First-principles data

- CuHf (space group Pm-3m): GGA-PBEsol density of states within about 0.2 eV of the Fermi level 1.436 states/eV per atom, mean Fermi velocity 2.621 10⁵ m/s, shear modulus (Hill average) 29.42 GPa, Young's modulus (Hill average) 82.58 GPa, elastic constant C11 160.2 GPa, elastic constant C12 133.5 GPa
- NiAs-type NbS: DFT-LDA density of states within about 0.2 eV of the Fermi level 0.648 states/eV per atom, mean Fermi velocity 5.450 10⁵ m/s
- Ba4BiO6 (space group R-3c), +2.4% biaxial strain in the (10-10) plane, other dimensions held: r²SCAN+D3(BJ)-ATM theoretical band gap 0.0 eV
- UNiGa (space group P-62m): r²SCAN (remark: doubtful) bulk modulus 111 GPa
- MoB3 (space group R-3m), on the lattice of CrB3: r²SCAN density of states within about 0.2 eV of the Fermi level 0.200 states/eV per atom
- NpPt (space group Cmcm), +3% biaxial strain in the (001) plane: GGA-PBEsol (remark: without LO-TO splitting) highest zone-center phonon 126 cm⁻¹
- IrRu5 (space group Cmmm): DFT-LDA density of states within about 0.2 eV of the Fermi level 1.002 states/eV per atom
- ordered Cd0.4Hg0.6S0.4Te0.6 (space group Cm): HSE (remark: doubtful: it includes the strain energy of another functional's geometry) formation energy -0.4 eV per atom
- Mo2NiCo (space group P4/mmm), on the lattice of Mo2RhCo: vdW-DF-cx magnetic moment 0.1 μB per atom
- dolomite CaMgC2O6 (space group R-3): rVV10 volume 11 Å³ per atom; vs experimental value: volume 10.69 Å³/atom (diffraction)
- TeAsBr (space group P3m1), on the lattice of TeAsI: TASK hole mass (harmonic mean over directions) 1.004 m_e
- Ga2PN (space group Amm2): r²SCAN+rVV10 theoretical smallest direct gap 0.175 eV
- PdSiTe (space group Pca21), +1% biaxial strain in the (100) plane: GGA-PBEsol volume 20 Å³ per atom
- face-centered cubic Ar, at 6 GPa: r²SCAN+rVV10 theoretical smallest direct gap 10.35 eV; vs experimental value: Ar (fcc, Fm-3m) at ambient pressure: band gap 14.2 eV
- CuPdSn2S6 (space group Cm): optB88-vdW (remark: doubtful: the run may have ended in a false, metastable or unconverged electronic or spin state) density of states within about 0.2 eV of the Fermi level 0.386 states/eV per atom, largest spin moment on one atom 0.000 μB
- C9H6FeO8 (space group P-1), at 1 GPa: rVV10 theoretical band gap 2.2 eV
- SrGeTe2 (space group P4/mmm): PET-OMAD-S (machine-learned potential) volume 31 Å³ per atom
- Ba2Pt4GeSb3 (space group P-4m2), +2.4% biaxial strain in the (110) plane, other dimensions held: MACE-MPA-0 (machine-learned potential) energy relative to the unstrained cell 11.76 meV/atom, mean in-plane stress, positive in tension 2.992 GPa
- PbSnZnSe3 (space group I4mm): PBEsol+SOC density of states within about 0.2 eV of the Fermi level 0.156 states/eV per atom
- TaNb2WCo8 (space group P3m1): HSE theoretical band gap 0.0 eV
- Cd2Zn5S4Se3 (space group R3m): GGA-PBEsol electron effective mass 0.11 electron masses
- Sc3FeS6 (space group R-3), no spin: r²SCAN density of states within about 0.4 eV of the Fermi level 0.679 states/eV per atom
- TaCo5 (space group P-62m): MS-B86bl magnetic moment 0.9 μB per atom
- ordered Mg0.25Cd0.5Zn0.25O (space group Pmm2): rev-vdW-DF2 (remark: doubtful: the gap is so narrow that the bands may be crossed or inverted) theoretical band gap 0.0 eV